Sr2FeAuS4 (strontium iron gold sulfide) (Pmc21, orthorhombic); r²SCAN; magnetic moment 0.00 μB/atom
Rb2HfTaTe6 (rubidium hafnium tantalum telluride) (Fm-3m, cubic); r2SCAN+rVV10; bulk modulus 51 GPa
F1 In2 Li3 Se4 (Cmc21, orthorhombic); r²SCAN; calculated band gap 1.81 eV
Ag2PdAl intermetallic (I4/mmm, tetragonal); r²SCAN; magnetic moment 0.00 μB/atom
CoAl3O6 (R32); r²SCAN; volume 8.5 Å³/atom
Mn2CoGe (Imm2); r²SCAN; bulk modulus 115 GPa
L10 NiPd (P4/mmm, tetragonal); GGA-PBEsol; largest atomic moment 0.80 μB; magnetisation 0.50 T; size of the spin polarisation at Fermi level 78 %; lead of parallel spins over the best other order 59 meV per magnetic atom
InSb (indium antimonide) (P42/mnm, tetragonal), nonmagnetic calculation; r2SCAN+rVV10; formation energy -0.12 eV/atom [measured: InSb (cubic, F-43m): formation enthalpy = -30.5 kJ/mol (298 K)]
Hf3O4 (hafnium oxide) (P-1, triclinic); r²SCAN; formation energy -3.21 eV/atom
CaFeSn3 intermetallic (Pm-3n, cubic), double counting: fixed, bands: pbesol, kelvin: 600; PBEsol+DMFT at 600 K with a fixed double counting, paramagnetic; paramagnet's gap by DMFT 0.0 eV; mass enhancement by DMFT 2.01; electronic heat capacity coefficient γ by DMFT, per formula unit 24.2 mJ/(mol K²); paramagnet's largest lasting local moment along one axis by DMFT 1.00 μB; largest instantaneous local moment along one axis by DMFT 1.96 μB
NaCl-type SnTe (111) surface; r2SCAN+rVV10; surface energy 0.39 J/m2
Hf3Mn2GaN (hafnium manganese gallium nitride) (Fd-3m, cubic); r²SCAN; magnetic moment 0.00 μB/atom
Sr2LaScO5 (strontium lanthanum scandium oxide) (C2, monoclinic); r²SCAN; density 5.23 g/cm³; energy above competing phases 41 meV/atom; cohesive energy 6.27 eV/atom
Cu2MoO5 (copper molybdenum oxide) (C2/m, monoclinic); r2SCAN+U, by a search for non-collinear orders; net moment with spins free to turn 0.00 μB per formula unit
Fe2VO5 (Cmc21); r2SCAN+U; formation energy -1.94 eV/atom
Li2PtCu intermetallic (Fm-3m, cubic), (211)-oriented surface; r²SCAN; work function 3.40 eV
Bi2CoSnO6 (P21/c); HSE06+D3; magnetic moment 0.00 μB/atom
AgReO4 (silver rhenium oxide) (F-43m, cubic); HSE; calculated least direct gap 4.93 eV
PbIn4Te3 (lead indium telluride) (I4/mcm, tetragonal); r2SCAN+rVV10; formation energy -0.27 eV/atom
TiWS4 (P2); r2SCAN+rVV10; volume 19.6 Å³/atom
Pd3AgH4 (palladium silver hydride) (Fm-3m, cubic); r²SCAN; volume 9.8 Å³/atom
spinel Li2NiMn3O8; derived from a Pourbaix diagram (r2SCAN+U, with tabulated energies of ions and oxides); largest driving force per Mn atom to decompose in water at pH 14 from 0.6 to 1.5 V 0.53 eV
ScV2O6 (scandium vanadium oxide) (Cm, monoclinic); PBEsol+DMFT at 600 K; share of one kind of magnetic ion in the states at the poorer edge of the gap by DMFT 21 %
VMnSi (vanadium manganese silicide) (P-62m, hexagonal); r²SCAN; density 5.82 g/cm³; energy above competing phases 41 meV/atom; cohesive energy 4.63 eV/atom; states at Fermi level 0.65 per eV per atom
Ti3VRu8Ge4 (titanium vanadium ruthenium germanide) (Pm-3m, cubic); r²SCAN; volume 13.7 Å³/atom
TaNb2Se5 (tantalum niobium selenide) (C2/m, monoclinic); r2SCAN+rVV10; formation energy -0.90 eV/atom
LiBa4GaSb4 (lithium barium gallium antimonide) (I222, orthorhombic), temperature: 300; Boltzmann equation in PET-MAD, on a structure that the potential relaxed and DFT didn't; mean lattice thermal conductivity at 300 K by the Boltzmann equation in a learned potential 1.08 W/(m K); lattice thermal conductivity in its best direction at 300 K by the Boltzmann equation in a learned potential 1.15 W/(m K); lattice thermal conductivity in its worst direction at 300 K by the Boltzmann equation in a learned potential 0.96 W/(m K); ratio of the best direction's lattice thermal conductivity to the worst's at 300 K by the Boltzmann equation in a learned potential 1.20; mean lattice thermal conductivity with one isotope of each element at 300 K by the Boltzmann equation in a learned potential 1.09 W/(m K); mean width of the phonons, as a share of their frequency, at 300 K by the Boltzmann equation in a learned potential 2.24 %
Ge1 H2 Mg1 O4 (Fdd2, orthorhombic); HSE06+D3; magnetic moment 0.00 μB/atom
Gd2Ni2O5 (gadolinium nickel oxide) (Cmcm, orthorhombic); r2SCAN+U; magnetisation 0.00 T; lead of parallel spins over the best other order -11 meV per magnetic atom
NiPd2O3 (nickel palladium oxide) (Pm, monoclinic); r²SCAN; density 7.74 g/cm³; energy above competing phases 94 meV/atom; cohesive energy 4.26 eV/atom; states at Fermi level 0.32 per eV per atom
Ni6AlSi (nickel aluminum silicide) (P4/mmm, tetragonal); r²SCAN; volume 10.7 Å³/atom
As2 Ir1 Mg1 Se6 (P21, monoclinic); r2SCAN+rVV10; formation energy -0.45 eV/atom